DFT results

DFT-r2SCAN gives the (101) surface of BaSr2Sc2O6 (I4/mmm) (4.0 Å film) a calculated E_g^dir of 3.630 eV. HSE12 gives triclinic ScSeS (#2) a calculated E_g^dir of 2.385 eV. HISS predicts that orthorhombic ordered Mg₀.₅Zn₀.₅Te (#33) has a calculated E_g^dir of 3.132 eV. HISS gives monoclinic BaCs₂I₄(010) surface (#12) (5.1 Å thick film) a calculated E_g^dir of 5.264 eV. DFT-HSE06 predicts that monoclinic ordered Bi₂S₂.₅Se₀.₅(010) surface (#12) (6.1 Å thick film) has a calculated E_g^dir of 1.292 eV. DFT-HSE06 gives orthorhombic Al₂InP₂Sb(010) surface (#44) (12.4 Å thick film) a calculated E_g^dir of 1.074 eV. DFT-PBEsol predicts that orthorhombic Ag₂GeS₂Se(110) surface (#36) (12.0 Å thick film) has a calculated E_g^dir of 0.924 eV. HISS predicts that trigonal ordered Mg₀.₂₅Cd₀.₇₅Se₀.₇₅Te₀.₂₅(112̄0) surface (#156) (8.7 Å thick film) has a calculated E_g^dir of 2.720 eV. DFT-HSE06 predicts that monoclinic Cu₂CsCl₂I (#11) has a calculated E_g^dir of 3.482 eV. DFT-HSE06 predicts that orthorhombic AlMnGe (#62) has a calculated E_g^dir of 1.979 eV. HSE12s gives Ba2SiO4 (P21/m) a calculated E_g^dir of 6.273 eV. HSEsol predicts that a 2D sheet of rhombohedral MgTe (#166) (3-layer slab) has a calculated E_g^dir of 3.279 eV. In experiments on bulk MgTe (F-43m), the band gap is 3.5 eV (quoted in the Experimental column of Table 1). rev-vdW-DF2 gives a 2D sheet of monoclinic SnHfSe₄ (#11) (2-layer slab) a calculated E_g^dir of 0.896 eV. DFT-HSE06 predicts that orthorhombic ZnCdMgTe₃(010) surface (#44) (11.2 Å thick film) has a calculated E_g^dir of 2.536 eV. DFT-HSE06 predicts that orthorhombic PtGeTe (#29) has a calculated E_g^dir of 0.841 eV. DFT-HSE06 predicts that the (110) surface of Ba2Ta2O7 (C2/m) (6.2 Å film) has a calculated E_g^dir of 5.247 eV. DFT-HSE06 predicts that the (001) surface of Ba3Si2As4 (C2/c) (9.7 Å film) has a calculated E_g^dir of 1.490 eV. DFT-PBEsol gives orthorhombic antiperovskite Ba₃GeO(100) surface (15.1 Å thick film) (remark: doubtful: the gap is so narrow that the bands may be crossed or inverted) a calculated E_g^dir of 0.121 eV. In the lab, Ba3GeO (Pnma) shows an optical gap of 0.58 eV (at an unstated temperature, by diffuse reflectance, on a polycrystal). DFT (LDA) gives orthorhombic MgBaF₄(010) surface (#36) (21.9 Å thick film) a calculated E_g^dir of 6.441 eV. In experiments on bulk MgBaF4 (Cmc21), the optical gap is 9.5 eV (absorption onset from transmission and excitation spectra). r²SCAN+D3(BJ) predicts that ZrOTe (P4/nmm) has a calculated E_g^dir of 1.130 eV. DFT-HSE06 predicts that orthorhombic ordered In₀.₈Al₀.₂P₀.₂Sb₀.₈(100) surface (#44) (8.9 Å thick film) has a calculated E_g^dir of 1.423 eV. DFT-HSE06 gives monoclinic ordered Cs₀.₄Li₀.₆I(010) surface (#12) (4.7 Å thick film) a calculated E_g^dir of 5.073 eV. DFT-PBEsol gives tetragonal Ag₂NaAsO₄(100) surface (#121) (12.3 Å thick film) a calculated E_g^dir of 0.606 eV. DFT-HSE06 gives monoclinic TlBeBr₃(001) surface (#12) (16.3 Å thick film) a calculated E_g^dir of 4.844 eV. HISS gives tetragonal GaAgMg₂Se₄ (#121) a calculated E_g^dir of 2.922 eV. GW (G0W0@r²SCAN) gives a 2D sheet of monoclinic ordered W₀.₅Mo₀.₅SeTe (#8) (2-layer slab) a calculated E_g^dir of 1.667 eV. DFT-HSE06 predicts that orthorhombic ordered Mg₀.₅Zn₀.₅S(010) surface (#62) (9.1 Å thick film) has a calculated E_g^dir of 3.425 eV. HSE12s gives orthorhombic PdCs₂S₂(010) surface (#71) (11.0 Å thick film) a calculated E_g^dir of 1.851 eV. DFT-HSE06 predicts that ZrPbO4 (I41md) has a calculated E_g^dir of 2.408 eV. DFT-r2SCAN gives the (010) surface of Mg5SSe4 (Immm) (5.4 Å film) a calculated E_g^dir of 3.154 eV. HSE12 predicts that rhombohedral CuRbCs₄Sb₂(112̄0) surface (#166) (12.7 Å thick film) has a calculated E_g^dir of 0.888 eV. HSE12s predicts that rhombohedral AgSr₂O₂Br(112̄0) surface (#166) (4.0 Å thick film) has a calculated E_g^dir of 3.259 eV.